DFT results

With DFT (r2SCAN), we obtain for orthorhombic NbNiBe4 (space group Cmmm, No. 65) a cell volume per atom of 10 Å^3/atom.
With vdW-DF-cx, we obtain for orthorhombic LaOS (space group Cmce, No. 64) a cell volume per atom of 19 Å^3/atom. Experiment gives LaOS (Cmce) a volume of 19.43 Å³/atom (diffraction).